Computed values

| formula | symmetry | system | theory | remark | result | experimental value |
|---|---|---|---|---|---|---|
| high tridymite (silica) | - | +2.4% uniaxial strain along [11-20], other dimensions held | DFT (r2SCAN) | doubtful | orientationally averaged effective hole mass (harmonic average) 1.488 m_0 | - |
| orthorhombic Fe₂PtNi | Cmmm | - | EAM (force field) | - | lowest zone-center optical phonon frequency (negative if imaginary) 89.59 cm⁻¹ | - |
| CdTiNSb | P3m1 | - | DFT-PBE | - | cell volume per atom 23.4 Å^3/atom | - |
| tetragonal Au₄NCl | I4̄m2 | - | LAK | - | near-Fermi-level density of states (DOS, window half-width ≈ 0.2 eV) 0.160 states/eV per atom | - |
| VRuSi | P-62m | - | PET-OMat-S (machine-learned potential) | - | modulus of rigidity (Hill average) 81.41 GPa; aggregate Young's modulus Y (VRH) 215.7 GPa; elastic stiffness constant C11 334.8 GPa; elastic stiffness constant C12 149.1 GPa; elastic stiffness constant C13 163.6 GPa; elastic stiffness constant C33 244.7 GPa | - |
| tetragonal SnCuPF | P4/mmm | - | DFT-PBE | - | E_form -0.67 eV per atom | - |
| Au | I4/mmm | - | PET-MAD-S 1.6 (machine-learned potential) | - | cell volume per atom 18.0 Å^3/atom | Au (Fm-3m): volume 16.96 Å³/atom (diffraction) |
| tetragonal LaScAl₂O₆ | I4̄2m | at 1.5 GPa | DFT-PBE | - | CBM effective mass 1.38 m_0 | - |
| orthorhombic tungsten trioxide | Pbca | - | r²SCAN+rVV10 | - | E_form -2.33 eV per atom | WO3 (P21/c): formation enthalpy -201.45 kcal/mol (298 K, yellow form) |
| rhombohedral AlB₅N₆ | R32 | - | HSE06@PBE | - | computed VBM–CBM gap 5.19 eV | - |
| TaNbS₂Se₂ | - | sheet | DFT-PBE | - | near-Fermi-level density of states (DOS, window half-width ≈ 0.2 eV) 0.518 states/eV per atom | - |
| trigonal MgCd₃Zn₂Te₆ | P3m1 | - | PBEsol+D3 | doubtful: it includes the strain energy of another functional's geometry | E_form -0.28 eV per atom | - |
| SrSnHfZrO6 | R3m | -0.5% biaxial strain in the (0001) plane | DFT-PBE | doubtful | orientationally averaged effective hole mass (harmonic average) 1.253 m_0 | - |
| hexagonal EuTl₂ | P6₃/mmc | - | MACE-MPA-0 (machine-learned potential) | - | cell volume per atom 31.3 Å^3/atom | volume 29.14 Å³/atom (diffraction) |
| trigonal Li₂ThN₂ | P3̄ | - | DFT-PBEsol | - | computed VBM–CBM gap 2.11 eV | - |
| tetragonal Mn₃Ru₃In₂C₂ | P4mm | - | RPBE | doubtful: it includes the strain energy of another functional's geometry | E_form 0.05 eV per atom | - |
| Li4MnNi3O8 | R-3m | - | PBE+U | - | cell volume per atom 8.8 Å^3/atom | - |
| orthorhombic ScInAl₂N₄ | Ama2 | - | DFT-PBEsol | - | energy per atom referenced to the I4̄ atomic arrangement 24.15 meV/atom | - |
| monoclinic ordered Sn₀.₅Si₀.₅O₂ | C2/c | - | HSE06@PBE | - | computed E_g (direct) 4.434 eV | - |
| orthorhombic ordered Mg₀.₂₅Zn₀.₇₅S | Pmm2 | - | LAK | - | cell volume per atom 20.9 Å^3/atom | - |
| orthorhombic MnZn₃SeTe₃ | Amm2 | at 4 GPa | DFT-PBEsol | - | a-axis lattice constant 4.172 Å; b-axis lattice constant 8.209 Å; unit-cell parameter c 11.73 Å; mass per unit volume 5.893 g cm⁻³; mean nearest-neighbor separation 2.488 Å; shortest Te nearest-neighbour distance 2.546 Å | - |
| orthorhombic tantalum trialuminide | Cmmm | - | DFT (r2SCAN) | - | near-Fermi-level density of states (DOS, window half-width ≈ 0.2 eV) 0.448 states/eV per atom; mean Fermi velocity ⟨v_F⟩ 5.860 10⁵ m/s | - |
| orthorhombic Pb₃WO₅BrCl | Cmcm | -3% biaxial strain in the (010) plane | DFT (r2SCAN) | doubtful | CBM effective mass 1.49 m_0 | - |
| GeBiSbSe₄ | - | sheet | DFT (LDA) | - | mean nearest-neighbor separation 2.764 Å; vertical height h between the lowest and highest atoms 10.28 Å; a-axis lattice constant 3.965 Å; d_avg (Se site to first-shell neighbours) 2.867 Å | - |